Calculations on CuVBr2F [P2/m, No. 10] with PBEsol+U yield a calculated band gap of 0.89 eV.

Calculations on Ta3TiC4 [Pmmm, No. 47] with PET-OMat-S (machine-learned potential) yield a formation energy of -0.74 eV per atom.

With GGA-PBE, we obtain for ZnMgO2 [Cmmm, No. 65] a bulk modulus of 113 GPa.

With GGA-PBEsol, we obtain for HfZrO4 [I-4m2] a bulk modulus of 190 GPa.

With GGA-PBE, we obtain for Ga3Al2As5 [I-4m2] a volume of 23.7 Å³ per atom.

Calculations on yttrium niobate [I-4m2, No. 119] (+2% uniaxial strain along [110]) with GGA-PBEsol yield a mean transverse strain of -0.845 %.

Calculations on Ga2Tl2SeTe3 [Fmm2, No. 42] with GGA-PBEsol yield a density of 7.342 g/cm³, a mean distance to the nearest neighbour of 2.746 Å, a lattice constant a of 6.668 Å, a lattice constant b of 11.63 Å, a lattice constant c of 11.78 Å and a mean distance from the Tl site to its 10 nearest neighbours of 3.463 Å.

Calculations on SrFePO5 [C2] with PBE+U yield a calculated gap between filled and empty bands at the mesh's k-points, which can be wider than the band gap (0 if under 0.1 eV) of 2.30 eV.

Calculations on GeC [P3m1] (-4.5% biaxial strain in the (0001) plane) with GFN1-xTB (tight binding) yield an electron effective mass of 0.33 electron masses.

With Tersoff (force field), we obtain for Ge3Si [R-3m, No. 166] (+3% biaxial strain in the (0001) plane, other dimensions held) an energy relative to the unstrained cell of 23.83 meV/atom and a mean in-plane stress, positive in tension of 5.428 GPa.

With GGA-PBEsol, we obtain for a sheet of WReSe4 (+1.2% biaxial strain in its plane) a density of states within about 0.2 eV of the Fermi level of 0.264 states/eV per atom, an energy relative to the unstrained cell of 4.246 meV/atom and a mean in-plane stress, positive in tension of 1.766 N/m.

Calculations on Al2Ga2N3Sb [Pm, No. 6] (on the lattice of Ga2Al2N3As) with rSCAN yield a calculated band gap of 0.00 eV.

With rev-vdW-DF2, we obtain for GeBi4Te7 [P-3m1, No. 164] (+1% biaxial strain in the (0001) plane) a calculated smallest direct gap of 0.338 eV. Experiment gives unstrained GeBi4Te7 (P-3m1) a band gap of 0.21 eV (powder, temperature dependence of resistivity in the intrinsic region).

Calculations on LaCr4C4 [P42/n] with GGA-PBE yield a largest spin moment on one atom of 0.790 μB.

With MACE-MPA-0 (machine-learned potential), we obtain for NiTiSi4 [Amm2, No. 38] (at 4 GPa) a volume of 12.7 Å³ per atom.

Calculations on SiGe [Cm, No. 8] with GFN1-xTB (tight binding) yield a calculated band gap of 0.34 eV. Experiment gives Si0.5Ge0.5 (alloy, amorphous) an optical gap of 1.43 eV (film, hydrogenated a-Si,Ge:H, about 50 at.% Ge, magnetron sputtered, Tauc plot).

Calculations on K2NaScF6 [P4/mmm] (+1.6% biaxial strain in the (110) plane) with GGA-PBE yield a lattice constant a of 6.158 Å, a lattice constant c of 4.347 Å, a density of 2.622 g/cm³, a mean distance to the nearest neighbour of 2.260 Å, a shortest distance from Sc to its first shell of neighbours of 1.986 Å and a longest distance from Sc to its first shell of neighbours of 2.174 Å.

With PBE0, we obtain for Al3GaSb2As2 [R3m, No. 160] a calculated smallest direct gap of 1.202 eV.

Calculations on Ga2AsSb [Pmm2] with HSE (remark: doubtful: the step to a band edge, which was taken from another method's bands, may not hold here) yield a calculated band gap of 0.00 eV. Experimentally, GaAs0.5Sb0.5 (alloy, F-43m) has a band gap of 0.81 eV.

With GGA-PBEsol, we obtain for a sheet of HfS2 (+2.25% biaxial strain in its plane) an electron effective mass of 0.45 electron masses.

With GGA-PBE, we obtain for Cd3ZnTe4 [P-43m, No. 215] (-3.6% uniaxial strain along [110]) (remark: without LO-TO splitting) a highest zone-center phonon of 200 cm⁻¹.

Calculations on Al3As2Sb [Imm2, No. 44] (-1% biaxial strain in the (001) plane) with GGA-PBEsol yield a lattice constant a of 4.092 Å, a lattice constant b of 12.27 Å, a lattice constant c of 5.893 Å, a density of 3.958 g/cm³, a mean distance to the nearest neighbour of 2.485 Å and a shortest distance from As to its first shell of neighbours of 2.457 Å.

With MACE-MPA-0 (machine-learned potential), we obtain for TiZr2HfSi4 [Pmm2, No. 25] (at 6 GPa) a volume of 16.4 Å³ per atom.

Calculations on K3BrI2 [P4/mmm, No. 123] with PET-OMAD-S (machine-learned potential) yield a bulk modulus of 15 GPa.

Calculations on Nb2SiS [Imm2, No. 44] with SevenNet-0 (machine-learned potential) yield a shear modulus (Hill average) of 46.85 GPa, a Young's modulus (Hill average) of 123.9 GPa, a Poisson's ratio (Hill average) of 0.322, a longitudinal speed of sound in a polycrystal of 5.368 km/s, a transverse speed of sound in a polycrystal of 2.751 km/s and an elastic Debye temperature of 360.4 K.

Calculations on InAuCa2O4 [P4/mmm, No. 123] (on the lattice of Ca2AuGaO4) with DFT-LDA yield a density of states within about 0.2 eV of the Fermi level of 0.159 states/eV per atom.

Calculations on GaAl3N4 [Pm-3m, No. 221] (+1.5% biaxial strain in the (001) plane) with HSE06@PBE yield a calculated smallest direct gap of 3.007 eV. As measured, Al0.75Ga0.25N (alloy, wurtzite, P63mc) has a band gap of 5.25 eV (film, 300 K, deep-UV photoluminescence).

Calculations on Co2RhIr [R-3m, No. 166] (+1.5% shear strain between [0001] and [1-100]) with SevenNet-0 (machine-learned potential) yield an energy relative to the unstrained cell of 0.471 meV/atom and a shear stress of 0.807 GPa.

Calculations on CrTiC2 [R-3m, No. 166] (+1.6% biaxial strain in the (0001) plane) with GGA-PBEsol yield a volume of 9.1 Å³ per atom.

Calculations on HfZr2TiO8 [C2/m] with r2SCAN0 yield a calculated band gap of 5.21 eV.

Calculations on SbAs [R3m] with SevenNet-0 (machine-learned potential) yield a formation energy of -0.01 eV per atom.

Calculations on Pt7IrGe2Si6 [Pm, No. 6] with PET-OMat-S (machine-learned potential) yield a formation energy of -0.62 eV per atom.